Computed values

Q: What does HSE06 give for Ag3ZrSe4 (space group Fmm2)?
A: The calculated E$_g$ is 0.00 eV.

Q: What does SCAN+rVV10 give for orthorhombic In$_2$La$_2$ZnMg (space group Cmme)?
A: The calculated E$_g$ is 0.00 eV.

Task: estimate the r2SCAN result for monoclinic IrBa$_2$O$_4$ (space group P2/m).
Answer: calculated E$_g$ 0.00 eV
In the lab, IrBa2O4 (I4/mmm) shows a band gap of 0.11 eV (film, 295 K, optical absorption edge).

Q: What does PBEsol give for monoclinic AuAsSe (space group P2$_1$/m) (under 4.5 GPa pressure)?
A: The calculated E$_g$ is 0.00 eV.

Q: What does HSE06+D3(BJ) give for triclinic C$_{10}$H$_8$Br$_2$Cl$_2$N$_2$Pt (space group P-1)?
A: The calculated E$_g$ is 3.33 eV.

Task: estimate the HSE06 result for monoclinic Sn$_2$CuAu$_7$Ag (space group Cm) ([100] axis strained uniaxially by -0.75%).
Answer: calculated E$_g$ 0.00 eV

Task: estimate the AM05 result for Hg3SSe2 (space group P3m1) (on the lattice of Cd3SSe2).
Answer: calculated E$_g$ 0.00 eV

Q: What does DD-PBE0 give for monoclinic magnesium phosphide (space group C2/m) ((001) plane strained biaxially by -0.8%)?
A: The calculated E$_g$ is 1.96 eV.
Experimentally, unstrained Mg3P2 (Ia-3) has a band gap of 1.6 eV (approximate value).